First-principles data

[HSE06] Li₂Mg₂SiTe in R3̄m: calculated band gap = 1.09 eV
[HSE06] thallium rhodium sulfide (TlRh₅S₈) in C2/m: calculated band gap = 1.14 eV
[HSE06] H₄Si₃ in P3: calculated band gap = 2.73 eV
[r2SCAN] Pt₄S₃Se in P4̄m2: calculated band gap = 0.62 eV
[HSE06] aluminum nitride in Pnnm: calculated band gap = 5.43 eV; vs measured: AlN (phase not stated): band gap 6.0 eV (gate dielectric)
[HSE06] potassium yttrium cadmium telluride (KYCd₂Te₄) in P3̄m1: calculated band gap = 1.97 eV
[HSE06] ZnGa2SnAs4 in I-42m: calculated band gap = 0.95 eV
[r2SCAN] orthorhombic Ag₃Sn: calculated band gap = 0.00 eV; vs measured: band gap 0 eV (a metal, no gap)
[HSE06] sodium actinium sulfide (NaAcS₂) in I4₁/amd: calculated band gap = 3.52 eV
[HSE06] Ge₅N₈Zn₂ in P4̄2m: calculated band gap = 2.86 eV
[HSE06] OSi₈Y in R3̄m: calculated band gap = 1.19 eV
[PBEsol] TiMoRu2 in Fm-3m: calculated band gap = 0.00 eV
[HSE06] lithium stannate in C2/m: calculated band gap = 5.15 eV
[HSE06] mercury molybdenum sulfide (HgMo₃S₆) in P6₃22: calculated band gap = 1.26 eV
[QSGW] mercury cadmium oxide (HgCd₅O₆) in C2/m: calculated band gap = 1.19 eV
[HSE06] FeGdO₆PbTi in P2₁: calculated band gap = 3.10 eV
[HSE06] parsonsite (O₁₀P₂Pb₂U): calculated band gap = 3.86 eV
[r2SCAN] Be₃P₂Se₂Si in P4̄m2: calculated band gap = 1.61 eV
[HSE06] Cu2GaAlO4 in R-3m: calculated band gap = 2.88 eV; vs measured: CuAl0.5Ga0.5O2 (alloy, R-3m): band gap 2.84 eV (optical absorption)
[r2SCAN] molybdenum(VI) oxide in P6₃/m: calculated band gap = 3.19 eV; vs measured: MoO3 (Pnma): band gap 2.8 eV (powder, diffuse reflectance)
[r2SCAN+rVV10] PdTa2O6 in Immm: calculated band gap = 0.72 eV
[r2SCANh] SrC₂N₄H₂ in C2/c: calculated band gap = 5.35 eV
[HSE06] AgGaP₄Si₂ in I4̄: calculated band gap = 1.85 eV
[TASK] lanthanum sesquitelluride in Pnma: calculated band gap = 0.90 eV; vs measured: La2Te3 (I-43d): band gap 1.4 eV